Crystal & Symmetry & System & Method & Remark & Result & measured \\
\hline
orthorhombic S2 Se1 Y2 & #71 & - & DFT-PBEsol & - & static dielectric constant 14.5 & - \\
orthorhombic B4 Ga1 Ti3 & #47 & - & PET-OMAD-S (machine-learned potential) & - & shear modulus (Hill average) 152.6 GPa; Young's modulus (Hill average) 359.8 GPa; Poisson's ratio (Hill average) 0.178; longitudinal speed of sound in a polycrystal 8.554 km/s; transverse speed of sound in a polycrystal 5.351 km/s; elastic Debye temperature 814.8 K & - \\
tetragonal ordered GaSb0.625As0.375 & #119 & - & DFT (r2SCAN) & - & density 5.449 g/cm³; mean distance to the nearest neighbour 2.536 Å; lattice constant a 8.431 Å; lattice constant c 11.93 Å; mean distance from As to its 4 nearest neighbours 2.512 Å; mean distance from Sb to its 4 nearest neighbours 2.626 Å & - \\
trigonal Bi2 Cl2 S1 Te1 & #156 & - & MGGAC & - & hole mass (harmonic mean over directions) 1.996 m_e & - \\
hexagonal Hf1 Se2 Te2 W1 & #187 & - & optB88-vdW & - & volume 25.4 Å³/atom & - \\
monoclinic Pb2 S6 Sn3 Zn1 & #12 & - & DFT-PBEsol & - & lowest optical phonon at the zone centre (negative if imaginary) -97.40 cm⁻¹ & - \\
rhombohedral ordered Cd0.25Zn0.75O & #160 & - & r2SCAN+D3(BJ)-ATM & - & formation energy -1.48 eV/atom & - \\
hexagonal Cd1 Cl3 Cs1 & #194 & lattice parameters set to FrCdCl3 values & hybrid DFT (HSE06) & - & theoretical smallest direct gap 5.103 eV & Cd1 Cl3 Cs1 (hexagonal perovskite, P63/mmc): optical gap 5.13 eV (nanostructure, diffuse reflectance UV-vis) \\
Pd5Ag3 & Cmmm & - & hybrid DFT (HSE06) & - & lowest optical phonon at the zone centre (negative if imaginary) 79.95 cm⁻¹ & - \\
tetragonal Ca1 S5 Zn4 & #119 & - & DFT (r2SCAN) & without LO-TO splitting & highest zone-center phonon frequency 372 cm-1 & - \\
tetragonal Ni1 Pd2 Sc3 & #123 & -1% [110] uniaxial strain & r2SCAN+SOC & - & density of states within about 0.2 eV of the Fermi level 0.582 states/eV per atom; energy relative to the unstrained cell 0.526 meV/atom; uniaxial stress, positive in tension -1.179 GPa & - \\
orthorhombic V3 W1 & #63 & - & DFT (r2SCAN) & - & density of states within about 0.2 eV of the Fermi level 1.272 states/eV per atom & - \\